Calculations on NaLiBr2 [Pmc21] with DFT (r2SCAN) (remark: without LO-TO splitting) yield a highest phonon wavenumber at q = 0 (without LO–TO splitting) of 331 cm⁻¹.

With DFT (r2SCAN), we obtain for Ag3Na2KP2 [R-3m] (remark: without LO-TO splitting) a highest phonon wavenumber at q = 0 (without LO–TO splitting) of 327 cm⁻¹.

With r2SCAN+rVV10, we obtain for PaPS [P21/c] (remark: without LO-TO splitting) a highest phonon wavenumber at q = 0 (without LO–TO splitting) of 351 cm⁻¹.

With DFT (r2SCAN), we obtain for CsGeF3 [R3m] (remark: without LO-TO splitting) a highest phonon wavenumber at q = 0 (without LO–TO splitting) of 486 cm⁻¹.

With DFT (r2SCAN), we obtain for ZrCs2SeCl4 [Cmcm] (remark: without LO-TO splitting) a highest phonon wavenumber at q = 0 (without LO–TO splitting) of 302 cm⁻¹.

With DFT (r2SCAN), we obtain for Ta3KO5F6 [P-62m] (remark: without LO-TO splitting) a highest phonon wavenumber at q = 0 (without LO–TO splitting) of 894 cm⁻¹.

With DFT (r2SCAN), we obtain for gamma-CuI (remark: without LO-TO splitting) a highest phonon wavenumber at q = 0 (without LO–TO splitting) of 130 cm⁻¹. Experimentally, it has a highest zone-centre phonon of 133 cm⁻¹ (single crystal, 80 K, Raman).

Calculations on V3Sc2K3O12 [C2/c] with DFT (r2SCAN) (remark: without LO-TO splitting) yield a highest phonon wavenumber at q = 0 (without LO–TO splitting) of 968 cm⁻¹.

Calculations on Pt2SeS3 [R-3m] with r2SCAN+rVV10 (remark: without LO-TO splitting) yield a highest phonon wavenumber at q = 0 (without LO–TO splitting) of 346 cm⁻¹.

Calculations on MoLa2O6 [I4_1/acd] with DFT (r2SCAN) (remark: without LO-TO splitting) yield a highest phonon wavenumber at q = 0 (without LO–TO splitting) of 916 cm⁻¹.

Calculations on MoCa3O6 [P2_1/c] with hybrid DFT (HSE06) (remark: without LO-TO splitting) yield a highest phonon wavenumber at q = 0 (without LO–TO splitting) of 804 cm⁻¹.

With DFT (r2SCAN), we obtain for tetragonal SnZnNa2S4 (remark: without LO-TO splitting) a highest phonon wavenumber at q = 0 (without LO–TO splitting) of 357 cm⁻¹.